Crystal  Space group  System  Theory  Remark  Result  measured
YIn₃O₆  R3  -  PBEsol  -  theoretical lowest direct bandgap 2.119 eV  -
RuIr₂  Amm2  at the lattice parameters of RuCo₂  PBE  -  average DOS within approximately ±0.2 eV of the Fermi level 0.712 states/eV per atom  -
PbSnS₂  R3̄m  -  r2SCAN  without LO-TO splitting  top zone-centre optical mode 229 1/cm  -
ordered CsSnCl₁.₅Br₁.₅  P4̄m2  +2.4% strain applied along the [100] axis  LDA  -  theoretical VBM–CBM gap 0.4 eV  unstrained CsSnCl1.5Br1.5 (alloy, Pm-3m): band gap = 2.26 eV (diffuse reflectance)